First-principles data

| formula | space group | case | measured | method | result |
|---|---|---|---|---|---|
| orthorhombic cuprous ferrite | Amm2, #38 | - | CuFeO2 (3-layer polytype, R-3m): bulk modulus = 156 GPa (powder, high-pressure XRD to 10 GPa) | r2SCAN+U | compression modulus 178 GPa |
| cubic CsTlMnCl6 | F-43m, #216 | - | - | HSEsol | theoretical energy band gap 0.69 eV |
| trigonal BaMgO2 | P3_121, #152 | - | - | r2SCAN | calculated density 4.74 g/cm³; E_coh 5.17 eV/atom |
| monoclinic calcium selenate | P2/c, #13 | - | CaSeO4 (phase not stated): formation enthalpy = -265.25 kcal/mol (298 K) | r2SCAN | enthalpy of formation -1.53 eV/atom |
| orthorhombic Ni9Sn (151) | Cmmm, #65 | - | - | r2SCAN | surface formation energy 1.76 J m⁻² |
| rhombohedral ScCr2Co | R-3m, #166 | no spin | - | r2SCAN | calculated density 6.36 g/cm³; E_coh 3.64 eV/atom; N(EF) 0.962 per eV per atom |
| CuScGaPN4 | I-4 | - | - | r2SCAN | enthalpy of formation -0.82 eV/atom |
| trigonal V9InSn2 | P-3c1, #165 | - | - | r2SCAN | magnetization M 0.00 μB/atom |
| orthorhombic TiTc2O6 | Pbcn, #60 | - | - | r2SCAN+U | theoretical energy band gap 1.20 eV |
| cubic Fe3Rh | Fm-3m, #225 | - | - | r2SCAN | enthalpy of formation -0.14 eV/atom |
| orthorhombic Mg3WN4 | Pmn2_1, #31 | - | - | HSE06 | theoretical lowest direct bandgap 4.98 eV |
| triclinic Cu3SiO3 | P1, #1 | - | - | r2SCAN | magnetization M 0.01 μB/atom |
| triclinic Au2ScRuO6 | P-1, #2 | - | - | r2SCAN | maximum on-site magnetic moment 1.40 μB; saturation magnetic polarisation Js 0.00 T; energetic preference for ferromagnetism over the lowest-lying alternative ordering -58 meV per magnetic atom |
| VS | P63/mmc | (10-10) surface | - | r2SCAN | ionization potential 4.92 eV |
| orthorhombic Sr2Ag2BiAs (111) | Pmmn, #59 | - | - | r2SCAN+rVV10 | ionization potential 3.09 eV |
| hexagonal Sr4CoPd3As4 | P6_3/mmc, #194 | - | - | PBEsol | enthalpy of formation -0.89 eV/atom |
| Ba4MnFeWSbO12 | P42mc | - | - | HSE06 | theoretical energy band gap 1.92 eV |
| tetragonal Cu9Ge | P4/mmm, #123 | - | - | r2SCAN | volume per atom 12.4 Å³ per atom |
| monoclinic LaZr3N5 | Cm, #8 | - | - | r2SCAN | calculated density 6.21 g/cm³; decomposition energy ΔEd (compound minus competing phases) 88 meV per atom; E_coh 6.71 eV/atom |
| CsSrI3 | Pnma | (101) surface | - | r2SCAN | surface formation energy 0.11 J m⁻² |
| monoclinic BiV3O6 | C2/m, #12 | - | - | r2SCAN+U+rVV10 | enthalpy of formation -2.14 eV/atom |
| Mg22Si25 | P-3 | no spin | - | r2SCAN | calculated density 2.16 g/cm³; E_coh 3.28 eV/atom; N(EF) 0.062 per eV per atom |
| monoclinic Na4Ga2S5 (10-2) | P2_1/c, #14 | - | - | r2SCAN | surface formation energy 0.26 J m⁻² |
| monoclinic NaCuMnGeO4 | Pc, #7 | - | - | DFT (HSE06) | bandgap of the HSE06 calculation used as input to G0W0 1.48 eV |
| tetragonal cesium metaphosphate | I-4, #82 | - | - | r2SCAN0 | magnetization M 0.00 μB/atom |
| Ti12Cr12C5 | F-43m | (100) surface | - | r2SCAN | surface formation energy 2.39 J m⁻² |
| monoclinic CuInXeBr4 | C2/c, #15 | - | - | r2SCAN+rVV10 | volume per atom 32.8 Å³ per atom |
| tetragonal Cs2MgTe2 | P-4m2, #115 | - | - | HSE06 | theoretical lowest direct bandgap 2.07 eV |
| FePS3 | C2/m | - | - | r2SCAN+rVV10 | magnetization M 0.00 μB/atom |
| tetragonal MgAl2Se4 | I-42m, #121 | - | - | r2SCAN+rVV10 | volume per atom 24.9 Å³ per atom |
| TiTa4C4As | P63/mmc | - | - | r2SCAN | shear modulus G 173.9 GPa; Young's modulus E 431 GPa |
| cubic PtCd4 | Im-3m, #229 | no spin | - | r2SCAN | enthalpy of formation -0.27 eV/atom |